Calculated properties

PET-MAD-S 1.6 (machine-learned potential) run on TiAl3-type Pd3In (I4/mmm), Cd substituting for In, 1 in 8 finished: substitution energy E_sub = 0.73 eV
r2SCAN+D3(BJ) run on HfZrTiS6 (Cm) (remark: doubtful) finished: CBM effective mass = 0.78 m_0
AM05 run on G-phase Ti₆Co₇Al₁₆, Mn_{Co} center (site 1 of 2), 1 in 7 finished: average DOS within approximately ±0.4 eV of the Fermi level = 0.835 states/eV per atom, spin polarisation near the Fermi level = -4.57 %, net spin magnetic moment per cell = 1.434 μ_B, largest local magnetic moment (spin contribution) = 0.853 μ_B
r2SCAN run on Ru₃PtNi₃Ge₄ (P3m1, #156), V_{Ni}[0] center (site 3 of 3), 33-atom cell finished: mean outward displacement of first-shell atoms from the defect site = -0.086 Å, maximum host-atom displacement = 0.186 Å
r2SCAN run on WTi₂VO₈(100) (Cmmm, #65), 9.8 Å film (remark: not the ground state) finished: mean NN distance = 1.882 Å, geometric slab thickness excluding atomic radii = 9.048 Å, minimum nearest-neighbour distance = 1.782 Å
SevenNet-l3i5 (machine-learned potential) run on MnFeNi₂(112̄0) (R3m, #160), 4.9 Å film finished: surface energy σ = 2.18 J/m²
N12 run on AgCu₅ (P4/mmm, #123) finished: average DOS within approximately ±0.4 eV of the Fermi level = 0.276 states/eV per atom
r2SCAN+SOC run on Ti4PdS8 (C2/m), Cl substituting for S (site 1 of 3), 1 in 16 (remark: doubtful: it includes the strain energy of another functional's geometry) finished: substitution energy E_sub = -0.41 eV
MACE-MPA-0 (machine-learned potential) run on Al (Immm, #71), Nb_{Al} center, 1 in 48 finished: substitution energy E_sub = -1.19 eV
PET-MAD-S 1.6 (machine-learned potential) run on ordered Cd₀.₈Zn₀.₂S₀.₈Se₀.₂ (R3m, #160) (remark: without LO-TO splitting) finished: maximum zone-center phonon frequency (no LO-TO splitting) = 319 cm^-1
SCAN+rVV10 run on ordered TiTa₀.₇₅Nb₀.₂₅C₂ (C2/m, #12) (remark: doubtful: it includes the strain energy of another functional's geometry) finished: E_f = -0.89 eV per atom
PET-OMAD-S (machine-learned potential) run on Hf3CN2 (P-1), neutral N-on-C antisite, 24-atom cell, from the pure elements finished: defect formation energy = -1.56 eV
HSE06+D3(BJ) run on USeO₅ (P2₁/m, #11), freestanding sheet, 1 layer finished: electron affinity = 3.99 eV
r2SCAN run on MgMnGe (P4/nmm), (100) surface, 9.6 Å film (remark: doubtful) finished: E_vac − E_F = 4.14 eV
HISS run on KSnFI₂ (P2₁/m, #11) finished: calculated min. direct gap = 3.602 eV, harmonic mean of the directional hole effective masses = 1.080 m_0
HSE06 run on ordered CrTa₀.₅Nb₀.₅C₂ (R3̄m, #166) finished: average DOS within approximately ±0.2 eV of the Fermi level = 0.171 states/eV per atom, spin polarisation near the Fermi level = 18.78 %, largest local magnetic moment (spin contribution) = 2.501 μ_B
LDA run on ordered La₃AsSe₀.₅S₁.₅ (C2/m, #12), V_{S}[0] center (site 1 of 2), 36-atom cell finished: average DOS within approximately ±0.4 eV of the Fermi level = 0.448 states/eV per atom
r2SCAN run on ZrRuSi (P2₁/m, #11) finished: mean atomic volume = 16.1 Å³ per atom; vs experiment: ZrRuSi (P-62m): volume 15.78 Å³/atom (diffraction)
PET-OMat-S (machine-learned potential) run on LaPb (I4₁/amd, #141) finished: mean atomic volume = 32.5 Å³ per atom
HSE06 run on MgCu₄Bi (F4̄3m, #216), Sn_{Bi} center, 25% Sn finished: average DOS within approximately ±0.4 eV of the Fermi level = 0.261 states/eV per atom
LDA run on BaRh₂In (R3̄m, #166) finished: mean atomic volume = 24.4 Å³ per atom
HSE06 run on AgAl(100) (P4/nmm, #129), 4.3 Å film finished: calculated band gap E_g = 0.00 eV
r2SCAN run on ordered Sc₀.₄Ga₀.₂Al₀.₄N (Imm2, #44), V_{Al}[0] center (site 2 of 2), 50-atom cell, from the pure elements finished: defect formation energy = 8.94 eV
r2SCAN run on Ti₃Co₂Cu, (110) surface slab, about 8 Å thick, with Rh for the outermost Co (remark: doubtful) finished: E_vac − E_F = 4.26 eV